Computed values

LAK run on zinc-blende InSb in F-43m, (110) surface, 6.9 Å film finished: electron affinity χ = 4.27 eV [lab value: electron affinity 4.59 eV (single crystal, (110) face, photoelectric threshold minus gap)]
PET-OMat-S (machine-learned potential) run on Pt3Pd2 in C2/m, Ni substituting for Pd, 1 in 12 finished: ΔE_sub = -0.01 eV
rev-vdW-DF2 run on rhombohedral Sb in R-3m, Si substituting for Sb, 1 in 32 (remark: doubtful: it includes the strain energy of another functional's geometry) finished: ΔE_sub = 0.74 eV
RPBE run on Hf2CrN3 in P-3m1, (10-10) surface, 11.0 Å film finished: density of states N(E) averaged over approximately EF ± 0.2 eV = 0.405 states/eV per atom, spin polarization ratio near the Fermi energy = 0.25 %, maximum spin magnetic moment on a single atom = 2.068 μB
DFT (PBEsol) run on RuScB in P31m, #157 finished: density of states N(E) averaged over approximately EF ± 0.4 eV = 0.621 states/eV per atom
DFT (PBE) run on PtCo3GeSi3 in R3, #146, Ga dopant on a Co site, 8.33% Ga substitution finished: density of states N(E) averaged over approximately EF ± 0.4 eV = 0.458 states/eV per atom
r2SCAN meta-GGA run on Ag3AsSe4 in I-42m, #121, Cd dopant on an Ag site (site 1 of 2), sublattice concentration 1/12 finished: ΔE_sub = -0.75 eV
DFT (PBE) run on ordered CdS0.5Se0.5 in P3m1, #156 finished: lattice constant a = 4.291 Å, lattice parameter c = 7.006 Å, crystallographic density Dx = 4.992 g/cm³, mean nearest-neighbor separation = 2.600 Å, shortest interatomic distance d_min = 2.572 Å
RPBE run on GaB2P3 in I-4m2, #119, Ge dopant on a P site (next to 2 B), sublattice concentration 1/15 (remark: doubtful: it includes the strain energy of another functional's geometry) finished: ΔE_sub = 1.10 eV
r2SCAN meta-GGA run on ordered Sb2S1.5Te1.5, neutral Te vacancy (site 2 of 3) in a sheet, 20-atom supercell, referenced to the pure elements (remark: doubtful: it includes the strain energy of another functional's geometry) finished: ΔEf = 1.40 eV
PBE+D3(BJ) run on ordered WS0.75Se1.25 in P3m1, #156 finished: lattice constant a = 3.229 Å, lattice parameter c = 25.04 Å
DFT (PBE) run on CuAl in P4/mmm, #123 finished: crystallographic density Dx = 5.544 g/cm³, mean nearest-neighbor separation = 2.620 Å, average distance from Cu to its 12 nearest neighbors = 2.691 Å, average distance from Al to its 12 nearest neighbors = 2.691 Å [lab value: CuAl (body-centered orthorhombic): density 5.13 g/cm³]
EAM (force field) run on Al finished: cell volume per atom = 16.6 Å^3/atom [lab value: volume 16.41 Å³/atom (diffraction)]
DFT (PBEsol) run on SnSi5 in P2_1/m, #11 finished: polycrystalline transverse sound velocity = 3.990 km s⁻¹, Debye temperature from elastic wave velocities = 469.1 K
DFT (PBE) run on hcp Ag in P63/mmc, (10-10) surface, 9.9 Å film finished: work function φ = 4.40 eV [lab value: Ag (Fm-3m): work function 4.74 eV]
DFT (PBE) run on LuSi2NbO8 in I-4m2, #119, B dopant on a Si site (site 2 of 2), sublattice concentration 1/6 (remark: doubtful) finished: total spin moment per cell = 0.000 μB, maximum spin magnetic moment on a single atom = 0.000 μB
DFT (PBEsol) run on ordered In0.2Al0.8P0.5Sb0.2As0.3 in Cm, #8 finished: CBM effective mass = 0.34 m0
DFT (PBEsol) run on HfSiO4 in F-43m, #216, Ga dopant on a Si site, sublattice concentration 1/4 (remark: doubtful) finished: ΔE_sub = 6.17 eV
SevenNet-l3i5+D3(BJ) (machine-learned potential) run on cubic BaF2 in Fm-3m, neutral Ba vacancy, 24-atom cell, Ba-rich finished: ΔEf = 12.53 eV
DFT-LDA run on TaMo in Cmmm, (010) surface, 11.6 Å film finished: density of states N(E) averaged over approximately EF ± 0.2 eV = 0.837 states/eV per atom
PBE+D3(BJ) run on ordered TaWSe2.5Te1.5 in P3m1, #156, As dopant on a Se site (site 2 of 5), sublattice concentration 1/15 finished: lattice constant a = 3.406 Å, lattice parameter c = 26.24 Å, mean dopant-site bond length (CN = 3) = 2.588 Å, relative change in volume per atom = -0.246 %
PBE+D3(BJ) run on ordered In0.5Ga0.5Sb in P1, #1, Cd dopant on an In site (site 1 of 3), sublattice concentration 1/6 finished: theoretical HOMO-LUMO gap = 0.000 eV
HSE06 hybrid DFT run on PbSiCTe, neutral Pb vacancy in a sheet, 36-atom cell (remark: doubtful: the step to a band edge, which was taken from another method's bands, may not hold here) finished: electron affinity χ = 3.40 eV
DFT-LDA run on BeGeAs2 in R3m, #160, P dopant on an As site (next to 1 Be and 3 Ge), sublattice concentration 1/14 finished: lattice constant a = 3.782 Å, lattice parameter c = 18.41 Å, mean dopant-site bond length (CN = 4) = 2.324 Å, relative change in volume per atom = -0.883 %
SevenNet-l3i5 (machine-learned potential) run on Zn2CaSb2 (10-11) in P-3m1, #164, film thickness 3.5 Å finished: specific surface energy = 0.37 J/m2
DFT (PBEsol) run on TaVAs2Br2, isolated sheet finished: lattice constant a = 3.378 Å, unit-cell parameter b = 5.832 Å, mean nearest-neighbor separation = 2.523 Å, out-of-plane distance between the outermost atoms = 3.381 Å, average distance from Ta to its 6 nearest neighbors = 2.606 Å
DFT (PBEsol) run on ZrCe3O8 in Pm-3m, #221 finished: ΔEf = -3.47 eV atom⁻¹
DFT (PBEsol) run on ordered In0.5Al0.5P0.5Sb0.5 (11-20) in P3m1, #156, film thickness 8.5 Å finished: mean nearest-neighbor separation = 2.463 Å, z_max − z_min of the slab's atomic positions = 7.214 Å, shortest interatomic distance d_min = 2.310 Å
DFT (PBEsol) run on L11 CuNi, neutral Ni vacancy, calculated in a cell of 32 atoms (remark: doubtful) finished: density of states N(E) averaged over approximately EF ± 0.4 eV = 0.925 states/eV per atom
DFT (PBEsol) run on NbYO4 in P2/c, #13 finished: CBM effective mass = 1.84 m0
DFT (PBEsol) run on tetragonal zircon VBiO4 finished: static dielectric constant = 35.2 [lab value: VBiO4 (C2/c): static permittivity 68 (ceramic, microwave frequency)]
DFT (PBE) run on ordered Hf0.25Zr0.75O2 in P-42m, #111, neutral Zr vacancy (site 2 of 2), calculated in a cell of 24 atoms finished: mean outward relaxation of the nearest neighbours around the defect = 0.106 Å, largest host-atom relaxation distance = 0.203 Å